Formula; Space group; Case; Functional; Remark; Result; experimental value
ordered In₀.₄Ga₀.₆P; C2, No. 5; using the In₂Ga₃As₅ cell parameters; SevenNet-l3i5 (machine-learned potential); -; "shear modulus (Hill average) 38.80 GPa; Young's modulus (Hill average) 86.79 GPa; Poisson's ratio (Hill average) 0.119; longitudinal speed of sound in a polycrystal 4.867 km/s; transverse speed of sound in a polycrystal 3.201 km/s; elastic Debye temperature 352.1 K"; -
Hf₃Ir; P6₃/mmc, No. 194; under 5 GPa pressure; rSCAN; -; density of states within about 0.2 eV of the Fermi level 0.997 states/eV per atom; -
Ni3Au; Imm2; -; EAM (force field); -; lowest optical phonon at the zone centre (negative if imaginary) 80.70 cm⁻¹; -
cubic lithium sulfide; -; (001) biaxial strain, ε∥ = +2%, ε⊥ = 0; WC; -; "energy relative to the unstrained cell 3.767 meV/atom; mean in-plane stress, positive in tension 1.873 GPa"; -
TiCoPdSn; F4̄3m, No. 216; under 15 GPa pressure; DFT (PBEsol); -; "density of states within about 0.2 eV of the Fermi level 0.909 states/eV per atom; mean Fermi velocity 2.337 10⁵ m/s"; -
PbSi₄C₅; R3m, No. 160; -; DFT (PBE); doubtful: the gap is so narrow that the bands may be inverted; hole mass (harmonic mean over directions) 0.623 m_e; -
SnGeBi₄Te₈; -; two-dimensional crystal, +3% in-plane uniaxial strain perpendicular to the shortest lattice vector, other dimensions fixed; HSE06@PBE; -; computed smallest direct gap 1.186 eV; -
SnSiO4; Cmmm; -; r2SCAN meta-GGA; without LO-TO splitting; highest zone-center phonon frequency 858 cm⁻¹; -
Li₂₃Gd₆C; Fm3̄m, No. 225; -; PBE+U; -; net magnetic moment 1.58 μB per atom; -
InGaSe₂Te; R3m, No. 160; under 3 GPa pressure; PBE+D3(BJ); -; density of states within about 0.2 eV of the Fermi level 0.249 states/eV per atom; -
YInN₂; R3̄m, No. 166; using the ScInN₂ cell parameters; DFT (PBEsol); -; "mean distance to the nearest neighbour 2.278 Å; mean distance from the Y site to its 6 nearest neighbours 2.291 Å"; -
ReNb; Pm3̄m, No. 221; under 4 GPa pressure; DFT (PBE); -; bulk modulus 286 GPa; -
alpha-tin monosulfide; Pnma, No. 62; +2.4% equibiaxial strain in (100); rVV10; -; volume 26.7 Å³ per atom; unstrained SnS (Pnma): volume 24.54 Å³/atom (diffraction)
PbHfNAs; P3m1, No. 156; -; DFT (PBEsol); -; "density of states within about 0.2 eV of the Fermi level 0.372 states/eV per atom; mean Fermi velocity 7.890 10⁵ m/s"; -
MgZn3O4; Pmm2; +1.6% uniaxial strain along [100]; PBE+U; -; volume 11.5 Å³ per atom; -
rock-salt ScN; Fm-3m; -; PW91; -; volume 11.5 Å³ per atom; volume 10.94 Å³/atom (diffraction)